At the LDA level, Se in P3₁21 (biaxially strained by -0.75% in the (0001) plane) shows a theoretical Eg (direct) of 0.362 eV. In experiments on unstrained Se (P3221), the smallest direct gap is 1.95 eV (at an unstated temperature).

At the PBE level, CoB in Cmcm (+2.4% uniaxial strain along [100]) shows a lowest zone-centre optic mode frequency (negative when imaginary) of 179.1 cm-1.

According to LDA, Al₂AsSb in P3m1 (uniaxial [11̄00] strain of +2%, laterally clamped) has a lowest zone-centre optic mode frequency (negative when imaginary) of 40.88 cm-1.

According to PBE, Ga2Al2N3As in P3m1 (+2% uniaxial strain along [11-20], other dimensions held) has a mean distance to the closest neighbouring atom of 2.019 Å, a shortest Ga–neighbor distance in the first coordination shell of 1.992 Å and a largest Ga–ligand distance in the first coordination shell of 2.029 Å.

According to PBE, In₂Ni₅V₄Tm in P4/mbm has a unit-cell edge length a of 8.740 Å and a lattice parameter c of 4.648 Å.

At the PBEsol level, SnTaSr₂O₆ in P4/mmm (remark: doubtful) shows a density of states within about 0.2 eV of the Fermi energy of 0.226 states/eV per atom.

According to PBEsol, Ge2Sn2S3Se in Pm has a unit-cell edge length a of 6.807 Å, a unit-cell parameter b of 3.937 Å, a lattice parameter c of 7.046 Å, a density of 5.196 g/cm3, a mean distance to the closest neighbouring atom of 2.622 Å and a lattice angle β of the conventional cell of 109.3 deg.

According to r²SCAN+rVV10, SnHfZn₂O₆ in R3 (at p = 4 GPa) has a me* of 0.32 m_e.

At the PBE level, Hg₅Se₂Te₃ in R3m shows a cell volume per atom of 34.7 Å^3/atom.

At the PBE0@PBE level, Al₂Ga₃InN₆ in P3m1 (biaxially strained by +2.25% in the (0001) plane) shows a theoretical Eg (direct) of 2.859 eV.

At the PBE+SOC level, NbTa₃C₄ in Pm3̄m shows a density of states at the Fermi level of 0.357 states/eV per atom.

According to r2SCAN, In₄P₂AsSb in Pm (+1.5% uniaxial deformation along [001]) has a cell volume per atom of 28.9 Å^3/atom.

According to SevenNet-l3i5 (machine-learned potential), GeInSbS₄ in I4̄m2 (remark: without LO-TO splitting) has a highest Γ-point phonon frequency of 259 cm-1.

According to PET-OMat-S (machine-learned potential), cubic TiPbO₃ in Pm3̄m has a compression modulus of 170 GPa. Experimentally, TiPbO3 (tetragonal perovskite, P4mm) has a bulk modulus of 82.4 GPa (powder, 298 K, Birch-Murnaghan fit, K0' fixed at 4, diamond-anvil X-ray diffraction).

According to PBE, ZnMgO₂ in P3m1 (biaxially strained by +3% in the (0001) plane) has a me* of 0.26 m_e.

According to r2SCAN, NbBiBa₂O₆ in P4/mmm has a unit-cell edge length a of 4.292 Å, a lattice parameter c of 8.579 Å, a density of 7.066 g/cm3, a mean distance to the closest neighbouring atom of 2.253 Å, a shortest Nb–neighbor distance in the first coordination shell of 1.919 Å and a largest Nb–ligand distance in the first coordination shell of 2.146 Å.